Computed values

crystal & symmetry & case & measured & theory & result \\
\hline
V2O5 & Cmm2 & - & V2O5 (Pmmn): formation enthalpy = -373 kcal/mol (298 K) & DFT (r2SCAN) & ΔHf -2.44 eV per atom \\
Pd₂FeNaO₆ & P2₁/m, #11 & - & - & r2SCAN+U & mean atomic volume 13.0 Å3/atom \\
IrScLa & P4/nmm, #129 & - & - & DFT-PBE & mean atomic volume 24.1 Å3/atom \\
RhCuTl₂Br₆ & R3̄, #148 & - & - & hybrid DFT (HSE06) & calculated energy gap 1.24 eV \\
YCmH₃ & Fd3̄m, #227 & - & - & DFT (r2SCAN) & mean atomic volume 14.5 Å3/atom \\
SnCu₂Tl₂S₄ & Ibam, #72 & - & - & DFT (r2SCAN) & calculated density 6.28 g cm⁻³; decomposition energy ΔEd (compound minus competing phases) 33 meV per atom; cohesive energy Ec 3.42 eV per atom \\
Co₃Nb₂MgSb₃ & P3m1, #156 & - & - & DFT-PBE & calculated density 7.75 g cm⁻³; decomposition energy ΔEd (compound minus competing phases) -106 meV per atom; cohesive energy Ec 4.65 eV per atom; DOS(EF) 0.23 per eV per atom \\
λ-SmBO₃ & - & - & SmBO3 (P1): volume = 11.80 Å³/atom (diffraction) & DFT-PBE & mean atomic volume 11.6 Å3/atom \\
MnNi₆O₇ & R3̄m, #166 & - & - & r2SCAN+U & ΔHf -1.33 eV per atom \\
ZnKP & P6₃/mmc, #194 & - & - & DFT (r2SCAN) & ε_elec from r2SCAN 7.02 \\
MnLiGeF₇ & P2, #3 & - & - & r2SCAN+rVV10 & calculated density 3.97 g cm⁻³; decomposition energy ΔEd (compound minus competing phases) 27 meV per atom; cohesive energy Ec 4.42 eV per atom \\
HgMg₂F₆ & R3, #146 & - & - & hybrid DFT (HSE06) & ΔHf -2.90 eV per atom \\
InNdF₆ & Imma, #74 & - & - & DFT-PBE & calculated density 2.95 g cm⁻³; decomposition energy ΔEd (compound minus competing phases) 58 meV per atom \\
TaFe6Ge6 & P6/mmm & - & - & DFT-PBE & mean atomic volume 13.6 Å3/atom \\
La₂CBr₂ & P3̄m1, #164 & compare: mixture & - & LDA against the same mixture & E(compound) − E(competing-phase mixture) in DFT-LDA 209 meV per atom \\
Ni₃S₄ & Fd3̄m, #227 & - & - & DFT (r2SCAN) & G 51 GPa; Young's modulus (Y) 132 GPa \\